Computed values

We ran r2SCAN on Ti4VCN4 (Immm) (-1.5% isotropic strain within the (001) plane) and found that its longest Ti–X distance (X = first-shell neighbor) is 2.143 Å and its (001) out-of-plane strain is 0.934 %.

When Si4CSn3 (Pm) (uniaxial strain ∥ [100]: +2.4%) is calculated with MACE-MPA-0 (machine-learned potential), the mean atomic volume is 22.4 Å3/atom.

When bcc Ni is calculated with PBEsol, the density of states within about 0.2 eV of the Fermi energy is 1.672 states/eV per atom, the Fermi velocity averaged over the Fermi surface is 2.652 10⁵ m/s, the degree of spin polarisation around EF is -62.43 % and the largest atomic spin magnetic moment is 0.551 μB. Experiment gives Ni (Fm-3m) an ordered moment of 0.6 μB (for Ni, reduced to saturation at 0 K).

We ran PBE on LaScAl2O6 (P-3m1) and found that its mean atomic volume is 12.1 Å3/atom.

When Ru2WVO8 (Cmmm) is calculated with PBEsol, the lowest zone-center optical phonon frequency (negative if imaginary) is 127.9 1/cm.

When Bi4Sb2Te5Se (P3m1) is calculated with SevenNet-0+D3(BJ) (machine-learned potential), the mean atomic volume is 32.3 Å3/atom.

We ran r2SCAN on Al3As2Sb (P3m1) and found that its electron effective mass is 0.21 m0.

We ran PBE+D3(BJ) on CuTe2I (P21/c) (shear strain of +6.75% between the [001] and [010] directions) (remark: doubtful: it relaxed to a cell whose proportions differ from the given one's by over 8%) and found that its electron effective mass is 0.41 m0.

We ran MACE-MPA-0 (machine-learned potential) on W2MoN3 (Amm2) (-1.5% biaxial strain in the (010) plane) and found that its strain energy is 12.00 meV per atom and its direction-averaged in-plane stress σip (positive for tension) is -13.20 GPa.

When an ultrathin sheet of CdPbO2 (biaxial in-plane strain ε = -1%) is calculated with HSE03, the calculated direct gap Eg,dir is 3.648 eV.

When MgGeSn2O6 (R3) is calculated with MACE-MPA-0 (machine-learned potential), the elastic stiffness c44 is 41.60 GPa, the ν (Hill average) is 0.351, the longitudinal acoustic velocity (polycrystalline average) is 5.675 km/s, the polycrystalline transverse sound velocity is 2.721 km/s and the θD from elastic constants is 390.9 K.

We ran PET-OMAD-S (machine-learned potential) on SrPd5 (P6/mmm) (remark: without LO-TO splitting) and found that its ω_max(Γ) is 254 1/cm.